Computed values

[SCAN] SnSi5C6 [P-4m2]: calculated direct gap Eg,dir = 1.480 eV
[HSEsol] HgZn3Se4 [P-4m2]: calculated direct gap Eg,dir = 1.451 eV, harmonic mean of the directional hole effective masses = 0.244 m_0
[r2SCANh] La4Al3InO12 [P-1]: calculated direct gap Eg,dir = 5.698 eV
[HSE06] Cu2Ga2Se2TeS [P1]: calculated direct gap Eg,dir = 1.465 eV
[r²SCAN] LaAuS2 [Pc]: calculated direct gap Eg,dir = 2.206 eV
[HSE06+D3] ZrCl2 [Fmm2]: calculated direct gap Eg,dir = 2.079 eV
[HSE06+D3] Sb4As2TeS3 [Cm], -1.6% uniaxial strain parallel to [010]: calculated direct gap Eg,dir = 0.595 eV, energy relative to the unstrained structure = 1.556 meV atom⁻¹, uniaxial stress σ (positive in tension) = -1.188 GPa
[HSE06] MgGeO3 ilmenite, -1.5% strain along the [1-100] axis, no transverse cell relaxation: calculated direct gap Eg,dir = 6.309 eV, energy relative to the unstrained structure = 2.937 meV atom⁻¹, uniaxial stress σ (positive in tension) = -6.055 GPa; vs observed: unstrained MgGeO3 (Pbca): optical gap 5.68 eV (polycrystal, 295 K, diffuse reflectance)
[r2SCAN0] PbTa2O6 [P-31m]: calculated direct gap Eg,dir = 5.558 eV
[HSE06] YbI2 [Pnnm] (remark: 4f levels left out): calculated direct gap Eg,dir = 4.653 eV, G_Hill = 9.72 GPa, E_VRH = 24.59 GPa, ν (Hill average) = 0.265, speed of sound (longitudinal, polycrystalline) = 2.303 km/s, transverse wave speed cT in a polycrystalline solid = 1.302 km/s
[PBEsol] InGaSSe [Pmn21], biaxial ε∥ = -2%, (001) plane (remark: doubtful: it relaxed to a cell whose proportions differ from the given one's by over 8%): calculated direct gap Eg,dir = 1.352 eV
[AM05] ZnPb4S4Se [P1]: calculated direct gap Eg,dir = 1.125 eV